Calculated properties

Compound  Symmetry  Case  Theory  Remark  Result  lab value
TiHf2CN2  Imm2, #44  -  DFT-PBE  -  density of states within about 0.2 eV of the Fermi level 0.323 states/eV per atom  -
ZrMoS4  -  sheet  DFT-PBEsol  -  lattice constant a 3.301 Å; lattice constant b 5.842 Å; mean distance to the nearest neighbour 2.437 Å; height between the outermost atoms 3.183 Å  -
Zr2Ta3C5  C2/m  -  DFT-PBEsol  -  formation energy -0.8 eV/atom  -
SiPBr  Ima2, #46  -  DFT (LDA)  -  computed band gap 0.8 eV  -
AlGaMg3O6  R3m, #160  uniaxially strained by +0.5% along [0001]  MACE-MPA-0 (machine-learned potential)  -  energy relative to the unstrained cell 0.187 meV/atom; uniaxial stress, positive in tension 1.065 GPa  -
In3Al3N2As4  P3m1  -  MACE-MPA-0 (machine-learned potential)  -  elastic constant C44 24.20 GPa  -
hexagonal GeSb4Te7  P-3m1  -1.6% biaxial strain in the (0001) plane  rVV10  without LO-TO splitting  highest zone-center phonon frequency 164 cm-1  -
ordered WS0.5Se1.5  -  2D sheet, in-plane εxx = εyy = +0.5%  DFT-PBE  -  work function 5.1 eV  -
Ni3Pd2  Immm, #71  magnetic moments reversed on every other (110) plane  DFT-PBE  -  computed band gap 0.0 eV  -
ordered In0.5Ga0.25Al0.25As  Pmm2, #25  biaxially strained by -2.4% in the (100) plane  DFT-HSE06  -  computed smallest direct gap 1.149 eV  -
ZrCuN2  R-3m, #166  -  MACE-MPA-0 (machine-learned potential)  without LO-TO splitting  highest zone-center phonon frequency 491 cm-1  -
Ti3CaBa2O9  Cmmm, #65  -  rigid-ion Morse (force field)  -  volume 12 Å³/atom  -
K2TeBr6  P4/mnc, #128  -  DFT-r2SCAN  -  density 3.681 g/cm³; mean distance to the nearest neighbour 2.880 Å; lattice constant a 7.449 Å; lattice constant c 11.14 Å; mean distance from the Te site to its 6 nearest neighbours 2.718 Å  -
ordered MoSSe0.5Te0.5  P3m1, #156  uniaxially strained by +1% along [0001]  PBE+D3(BJ)  -  lattice constant a 3.260 Å; lattice constant c 12.76 Å; density 6.543 g/cm³; mean distance to the nearest neighbour 2.501 Å; shortest distance from Mo to its first shell of neighbours 2.426 Å; longest distance from Mo to its first shell of neighbours 2.698 Å  -
HfTi3O8  C222  +0.75% uniaxial strain along [100]  GFN1-xTB (tight binding)  -  computed smallest direct gap 1.618 eV  -
CuCsO  Cmcm, #63  -  DFT-PBEsol  -  lattice constant a 5.910 Å; lattice constant c 4.967 Å; density 4.621 g/cm³; mean distance to the nearest neighbour 2.219 Å  a = 5.899, b = 10.238, c = 5.086 Å (diffraction, on the paper's own axes)